[r2SCAN] Sc3PtO (Pm-3m): volume = 16.0 Å³ per atom
[SevenNet-0 (machine-learned potential)] YNiAl (#189): formation energy = -0.62 eV per atom
[PET-OMAD-S (machine-learned potential)] InGa₂AlSbP₃ (#6): shear modulus (Hill average) = 32.94 GPa, Young's modulus (Hill average) = 84.88 GPa, highest zone-centre vibration of the computed cell = 407.5 cm⁻¹, energy of mixing from Ga3AlSbP3 and In3AlSbP3 in the Pm structure = -6.444 meV/atom, Poisson's ratio (Hill average) = 0.288, Vickers hardness (empirical estimate) = 4.974 GPa
[HSE03+SOC] CsSnFBr₂ (#11), 1.5 GPa: calculated smallest direct gap = 3.398 eV
[PBEsol] Ba₂BiNbO₆ (#148): lowest optical phonon at the zone centre (negative if imaginary) = 15.99 cm⁻¹
[r2SCAN] cubic perovskite rubidium magnesium chloride, (110) in-plane biaxial strain of -1%: energy relative to the unstrained cell = 1.159 meV/atom, mean in-plane stress, positive in tension = -0.755 GPa
[r²SCAN+rVV10] 2H-niobium diselenide (#194): volume = 22.5 Å³ per atom; vs lab value: volume 21.44 Å³/atom (diffraction)
[MACE-MPA-0 (machine-learned potential)] Ba₂SrPbPt₂O₆ (#8): transverse speed of sound in a polycrystal = 2.066 km/s, elastic Debye temperature = 266.5 K
[B3LYP] RbCl₂F (#123), +1% axial strain in the [100] direction: calculated smallest direct gap = 4.233 eV, energy relative to the unstrained cell = 0.219 meV/atom, uniaxial stress, positive in tension = 0.237 GPa
[PET-MAD-S 1.6 (machine-learned potential)] Zn₂InAl₂ (#139): volume = 18.4 Å³ per atom
[r²SCAN+SOC] Sr2MgAg (R3m): density of states within about 0.2 eV of the Fermi level = 0.750 states/eV per atom, mean Fermi velocity = 5.051 10⁵ m/s
[SevenNet-0 (machine-learned potential)] LiAcPH (#129): formation energy = -0.91 eV per atom